Calculations on Ti3WC2As2 in P3m1, No. 156 with PBEsol (remark: doubtful) yield an intrinsic resistivity at 300 K of 31.4 micro-ohm cm.
With PBEsol, we obtain for Ca2CuN2 in I4/mmm, No. 139 an intrinsic resistivity at 300 K of 25.9 micro-ohm cm.
Experimentally, Au (Fm-3m) has a resistivity of 2.214 μΩ cm (polycrystal, 293 K, handbook value). Calculations on hcp Au in P63/mmc with PBEsol yield an intrinsic resistivity at 300 K of 2.9 micro-ohm cm.
Calculations on ZrNi2Ge in P63/mmc, No. 194 with PBEsol yield an intrinsic resistivity at 300 K of 32.0 micro-ohm cm.
With PBEsol, we obtain for Hf2GaB6 in P6/mmm, No. 191 an intrinsic resistivity at 300 K of 13.6 micro-ohm cm.
Calculations on Sc4As3Se in Cmmm, No. 65 (fixed Sc4As3S cell) with PBEsol yield an intrinsic resistivity at 300 K of 14.6 micro-ohm cm.
Calculations on Ca2Pd3Zn in R-3m, No. 166 with r2SCAN yield an intrinsic resistivity at 300 K of 10.0 micro-ohm cm.
Calculations on BaCuSn in P-6m2, No. 187 with PBEsol yield an intrinsic resistivity at 300 K of 40.4 micro-ohm cm.